compound	space group	system	functional	result	experiment
GaIn2As2Sb	Pmm2	-	r²SCAN	cell length a 4.310 Å; b 4.326 Å; c lattice constant 18.42 Å	-
Sc8RuCu2	P-1	-	r²SCAN	cell length a 4.756 Å; b 6.270 Å; c lattice constant 8.261 Å	-
B3 beryllium selenide	-	Bi(Be) center, 1 in 27	r²SCAN	cell length a 5.224 Å; average distance from the dopant site to its 4 nearest neighbors 2.725 Å; change in average atomic volume 3.612 %	-
Fe13Ge3	Pm-3m	-	GGA-PBEsol	cell length a 5.626 Å	a = 5.763 Å
Al2RhIrFe2Ti2	P-4m2	-	r²SCAN	cell length a 4.197 Å; c lattice constant 5.934 Å	-
AlB2-type TiB2	P6/mmm	Re substituting for Ti, 1 in 8	r²SCAN	cell length a 3.027 Å; c lattice constant 3.204 Å; average distance from the dopant site to its 12 nearest neighbors 2.380 Å; change in average atomic volume -0.432 %	-
Fe3Ga	Pm-3n	Mn substituting for Fe, 1 in 24	r²SCAN	cell length a 4.630 Å; average distance from the dopant site to its 14 nearest neighbors 2.704 Å; change in average atomic volume 0.627 %	-
AlFe2Mn	I4/mmm	Cd(Al) center, 1 in 8	GGA-PBEsol	cell length a 3.984 Å; c lattice constant 5.621 Å; average distance from the dopant site to its 8 nearest neighbors 2.516 Å; change in average atomic volume 1.840 %	-
La2NiGa6	Fm-3m	-	r²SCAN	cell length a 8.913 Å; crystal density 7.080 g/cm3; average nearest-neighbor distance 2.650 Å; smallest interatomic separation 2.504 Å	-
Al3Cu4Ag	Pmma	Pb(Ag) center, 1 in 4	r²SCAN	cell length a 8.523 Å; b 5.667 Å; c lattice constant 4.527 Å; average distance from the dopant site to its 12 nearest neighbors 2.820 Å; change in average atomic volume 2.784 %	-
monoclinic zirconia	-	-	HSE	cell length a 5.152 Å; b 5.202 Å; c lattice constant 5.323 Å	a = 5.147, b = 5.205, c = 5.319 Å (powder XRD, on the paper's own axes)
CoWGe2Si2	P4/mmm	-	r²SCAN	cell length a 3.247 Å; c lattice constant 7.649 Å	-